Simulation summary

| Crystal | Space group | System | Theory | Remark | Result | observed |
|---|---|---|---|---|---|---|
| Pt4MgGa5 | Cm | ε_[001] = +1%, uniaxial | DFT-HSE06 | - | volume 16.6 Å³/atom | - |
| TiFe2Ga5 | I4/mmm | - | DFT-PBEsol | - | net magnetic moment 0.40 μB/atom | - |
| Pd9NiAg2 | P4/mmm | - | PBEsol+SOC | - | density of states within about 0.4 eV of the Fermi level 1.261 states/eV per atom; largest orbital moment on one atom, in size 0.103 μB | - |
| AgP3O8 | C2/m | - | DFT-HSE06 | - | onset of strong absorption (10 per μm) 7.739 eV; reflectance at 589 nm 5.019 %; refractive index at 589 nm 1.577; extinction coefficient at 589 nm 0.000; refractive index at 193 nm 1.754; extinction coefficient at 193 nm 0.039 | - |
| TiIrCoRu | F-43m | - | DFT (LDA) | - | net magnetic moment 0.46 μB/atom | - |
| W | Im-3m | - | DFT-r2SCAN | - | density 19.20 g/cm³; mean distance to the nearest neighbour 2.744 Å; lattice constant a 3.168 Å; shortest distance from W to another atom 2.744 Å | density 19.3 g/cm³ (bcc, wire), a = 3.165 Å (bcc, hydrogen annealed at 1400 C) |
| Li3NpS4 | Fmmm | - | DFT-r2SCAN | - | net magnetic moment 0.25 μB/atom | - |
| C2H4O2SSe | Pc | ε_[010] = -1%, uniaxial | HSE06+D3 | - | volume 11.9 Å³/atom | unstrained C2H4O2SSe (Pc): volume 11.87 Å³/atom (173 K, diffraction) |
| hexagonal VB2 | - | -2.4% biaxial strain parallel to (0001), zero out-of-plane strain | DFT-r2SCAN | without LO-TO splitting | highest zone-center phonon frequency 1034 cm-1 | - |
| Yb2PdAuSb2 | P-4m2 | - | DFT-r2SCAN | - | shear modulus (Hill average) 34.07 GPa; Young's modulus (Hill average) 89.18 GPa; elastic constant C11 124.7 GPa; elastic constant C12 51.19 GPa; elastic constant C13 57.87 GPa; elastic constant C33 116.8 GPa | - |
| InY2Pd3 | P4/mmm | - | DFT-HSE06 | - | formation energy -0.93 eV/atom | - |
| Ti4Ga2Sn5Ge | Cm | - | DFT-r2SCAN | - | volume 19.1 Å³/atom | - |
| NaYSSe | R3m | - | DFT-HSE06 | - | calculated smallest direct gap 3.835 eV; median energy of the optical transitions 7.004 eV | - |
| In3GaBP5 | R3m | - | DFT-r2SCAN | doubtful: the gap is so narrow that the bands may be crossed or inverted | calculated band gap 0.04 eV | - |
| C11H7N | P21 | - | r2SCAN+D4 | doubtful: the cell isn't fully relaxed | calculated smallest direct gap 2.833 eV | - |
| La2IrO5 | I4/m | (100) biaxial strain, ε = +1.6% | DFT-r2SCAN | - | lattice constant c 5.790 Å; density 7.572 g/cm³; mean distance to the nearest neighbour 2.109 Å; shortest distance from Ir to its first shell of neighbours 1.927 Å; longest distance from Ir to its first shell of neighbours 1.941 Å; strain normal to the (100) plane -1.194 % | - |
| ScPtAuCu | Pmmm | (001) biaxial strain, ε = +2.25% | PBEsol+SOC | - | density of states within about 0.2 eV of the Fermi level 0.630 states/eV per atom; mean Fermi velocity 3.581 10⁵ m/s | - |
| BN | P-6m2 | ε_[1-100] = +3%, uniaxial | DD-r2SCANH | - | calculated band gap 6.47 eV | unstrained BN (P-6m2): optical gap 6.04 eV (deep-UV cryogenic micro-photoluminescence of the exciton) |
| ZrGe3O8 | C2/m | - | MACE-MPA-0 (machine-learned potential) | - | formation energy -2.14 eV/atom | - |
| Ca8Te3SeH8 | C2/m | - | DFT-r2SCAN | doubtful: it includes the strain energy of another functional's geometry | formation energy -1.16 eV/atom | - |
| CrRh | Amm2 | - | PBEsol+DMFT | - | largest lasting moment of a d shell in the paramagnet 0.534 μB; largest instantaneous moment of a d shell 2.124 μB; mass enhancement of the quasiparticles 1.469 | - |
| In4Ga3P5Bi2 | R3m | - | PET-MAD-S 1.6 (machine-learned potential) | - | formation energy -0.05 eV/atom | - |
| SrCaMg2Ag4 | Pmm2 | - | PET-MAD-S 1.6 (machine-learned potential) | - | volume 24.6 Å³/atom | - |
| ZrMo5 | Cmmm | - | DFT-HSE06 | - | bulk modulus 241 GPa | - |